First-principles data

Sr2CN2BrI in Cm (on the lattice of Ba2CN2BrI) was studied in DD-r²SCANH, where its calculated band gap equals 6.02 eV. Within r²SCAN+D4, Al2MgSe4 in I-42m, No. 121 is found to have a calculated band gap of 2.75 eV. Within DFT-HSE06, In3AlN4 in R3m is found to have a calculated band gap of 1.13 eV. Within DFT-HSE06, rock-salt CaTe (+4.5% biaxial strain in the (110) plane) is found to have a calculated band gap of 2.24 eV. Measurements on unstrained CaTe (Fm-3m) find an optical gap of 4.1 eV.